PBEsol predicts that Ba2Si (Fm-3m) has an atomic volume of 40.0 Å³ per atom.

MACE-MPA-0 (machine-learned potential) predicts that B2 NiAl (No. 221) (under biaxial strain of -0.5% in the (001) plane) has an atomic volume of 12.0 Å³ per atom. When unstrained NiAl (Pm-3m) is measured, the volume is 11.96 Å³/atom (diffraction).